[TASK] lanthanum nickel oxide LaNiO4 (space group P-1): electronic DOS in a window of about ±0.2 eV centered on the Fermi energy = 0.455 states/eV per atom, spin polarisation near the Fermi level = -99.83 %, maximum spin magnetic moment on a single atom = 0.602 Bohr magnetons
[DFT-HSE06] niobium ruthenium boride Nb2Ru6B (space group Fm-3m): ν (Hill average) = 0.267, polycrystalline P-wave velocity = 6.978 km s⁻¹, aggregate shear-wave velocity V_S = 3.934 km s⁻¹, Debye temperature from elastic constants = 547.7 K
[B3LYP+SOC] ordered MgAsS2Br0.5Cl0.5 (space group Cm), on the lattice of Mg2Sb2S4BrCl: calculated direct band gap = 2.092 eV
[r²SCAN+rVV10] strontium iridium platinum nitride Sr2IrPtN2 (space group Pmmm): electronic DOS in a window of about ±0.2 eV centered on the Fermi energy = 0.279 states/eV per atom
[DFT-r2SCAN] β-W, +1% uniaxial strain along [110]: minimum optical phonon frequency ω_min at the Γ point (imaginary modes negative) = 98.98 cm-1
[DFT-PBEsol] magnesium cadmium tin sulfide MgCdSnS3 (space group P3m1), +0.5% biaxial strain in the (11-20) plane: calculated direct band gap = 1.121 eV
[PBE0] ordered BaZr0.5Ti0.5O3 (space group Fm-3m): calculated electronic band gap = 4.6 eV [measured: BaZr0.5Ti0.5O3 (alloy, Pm-3m): band gap 3.3 eV (diffuse reflectance)]
[r²SCAN+SOC] C5 Si4 Ta1 (space group P3m1): formation energy per atom = -0.2 eV per atom
[rev-vdW-DF2] intermetallic NbAuAl (space group P-6m2), on the lattice of HfAuAl (remark: without LO-TO splitting): highest-frequency Γ mode without LO–TO splitting = 319 cm-1
[EAM (force field)] intermetallic Cu2Au2Ag (space group C2/c), +1.5% biaxial strain in the (001) plane: minimum optical phonon frequency ω_min at the Γ point (imaginary modes negative) = 45.00 cm-1
[vdW-DF2] Ag2NaLiZn2Se4 (space group C222): formation energy per atom = -0.6 eV per atom
[DFT-r2SCAN] CaAgCuSi2 (space group I-4m2), at 6 GPa (remark: without LO-TO splitting): highest-frequency Γ mode without LO–TO splitting = 479 cm-1
[DFT-r2SCAN] VCu2Al (space group Fm-3m) (remark: doubtful: two programs disagree under PBEsol): refractive index at 589 nm = 2.509, imaginary part of the refractive index at 589 nm = 2.476
[DFT-r2SCAN] C1 Ge1 Pb2 (space group P63mc): electronic DOS in a window of about ±0.2 eV centered on the Fermi energy = 0.282 states/eV per atom
[PET-MAD-S 1.6 (machine-learned potential)] ordered Ba2Zn0.5Cd0.5 (space group P2/m): max. Γ phonon freq. (computed cell) = 96.13 cm-1, ΔE_mix vs. I4/mmm Ba2Zn and I4/mmm Ba2Cd = 9.395 meV/atom
[DFT-r2SCAN] lanthanum nickel ruthenium germanide LaNiRuGe2 (space group I-4m2): electronic DOS in a window of about ±0.2 eV centered on the Fermi energy = 0.523 states/eV per atom, orientationally averaged unscreened plasma frequency = 3.953 eV, Drude plasma frequency for light polarized in the basal plane = 3.204 eV, ω_p ∥ c = 5.133 eV, directionally averaged resistivity–mean free path product = 15.87 10⁻¹⁶ Ω m², ρλ perpendicular to the c-axis = 22.23 10⁻¹⁶ Ω m²
[TPSS] intermetallic RuPdInGa (space group Pmmm): average volume per atom = 16 Å³ per atom
[DFT-PBEsol] V2CGe MAX phase, +1.12% shear strain between [1-100] and [11-20]: electronic DOS in a window of about ±0.2 eV centered on the Fermi energy = 0.656 states/eV per atom, ΔE vs. the undeformed cell = 0.454 meV/atom, shear stress τ = 1.098 GPa
[PET-OMAD-S+D3(BJ) (machine-learned potential)] CaHgAsCl (space group R-3m): bulk modulus = 50 GPa
[HISS] O6 Ra2 Te1 Zn1 (space group Fm-3m) (remark: without LO-TO splitting): highest-frequency Γ mode without LO–TO splitting = 734 cm-1
[DFT-r2SCAN] ordered Cs0.5Rb0.5H2N (space group Pm), +3% biaxial strain in the (001) plane: unit cell dimension a = 5.148 Å, unit-cell parameter b = 4.221 Å, unit-cell edge length c = 6.490 Å, density = 3.004 g/cm3, average nearest-neighbor distance ⟨d_NN⟩ = 1.521 Å, shortest H–neighbor distance in the first coordination shell = 1.024 Å
[DFT-PBEsol] lutetium scandium copper oxide LuScCu2O4 (space group P-3m1): m_e* = 0.89 m_0
[DFT-HSE06] tetragonal PtS: average volume per atom = 19 Å³ per atom [measured: volume 18.36 Å³/atom (diffraction)]
[DFT-r2SCAN] intermetallic MgTiCuZn (space group F-43m): average volume per atom = 15 Å³ per atom
[WC] Mg1 Mn3 Se1 Te3 (space group C2): net magnetic moment μ = 0.0 μB/atom
[RPA@r²SCAN] B1 Na1 O4 Ti1 (space group I-4): formation energy per atom = -2.7 eV per atom
[DFT-r2SCAN] NaRb2TlF6 (space group R-3), -2.25% biaxial strain in the (0001) plane: ΔE vs. the undeformed cell = 3.519 meV/atom, mean in-plane stress σ_∥ (positive = tensile) = -1.515 GPa
[PET-MAD-S 1.6 (machine-learned potential)] Al3 B1 P4 (space group R3m): minimum optical phonon frequency ω_min at the Γ point (imaginary modes negative) = 92.21 cm-1
[PET-MAD-S 1.6 (machine-learned potential)] Ge4 P4 Ru1 (space group P1), +1.5% biaxial strain in the (001) plane: minimum optical phonon frequency ω_min at the Γ point (imaginary modes negative) = 128.1 cm-1
[PET-OMAD-S+D3(BJ) (machine-learned potential)] ordered Al0.4In0.2Ga0.4As (space group Cm), -1.2% biaxial strain in the (010) plane: average volume per atom = 23 Å³ per atom
[DFT-HSE06] intermetallic Pt3CuAl2 (space group P3m1): bulk modulus = 168 GPa
[DFT-r2SCAN] Cu2 Ge1 S2 Te1 (space group Imm2), at 12 GPa: calculated electronic band gap = 0.5 eV